Calculated properties

Formula & Space group & Case & Theory & Remark & top zone-centre optical mode [cm⁻¹] & experiment \\
\hline
SnH$_4$ & #15 & - & r2SCAN+D3(BJ) & without LO-TO splitting & 1949 & - \\
NiRhCaSi$_2$ & #119 & - & SevenNet-l3i5 (machine-learned potential) & without LO-TO splitting & 347 & - \\
NbRu2Pt & P4/mmm & +1.12% shear strain between [100] and [001] & GGA-PBEsol & without LO-TO splitting & 211 & - \\
FeCuBaYO$_5$ & #99 & +2% [001] uniaxial strain, lateral dimensions fixed & PET-OMat-S (machine-learned potential) & not the ground state; without LO-TO splitting & 599 & unstrained FeCuBaYO5 (alloy, P4/mmm): highest zone-centre phonon = 675 cm⁻¹ (300 K, Raman) \\
Sn$_3$As$_2$SeS$_5$ & #1 & +1% equibiaxial strain in (010) & GGA-PBEsol & without LO-TO splitting & 345 & - \\
ordered Sn$_{0.2}$Si$_{0.8}$C & #44 & - & GGA-PBEsol & without LO-TO splitting & 863 & - \\
PbK$_2$Sb$_2$ & #72 & - & PET-OMat-S (machine-learned potential) & without LO-TO splitting & 138 & - \\
Ba$_3$P$_2$O$_2$Se$_6$ & #164 & -1.5% equibiaxial strain in (0001) & GGA-PBEsol & without LO-TO splitting & 1048 & - \\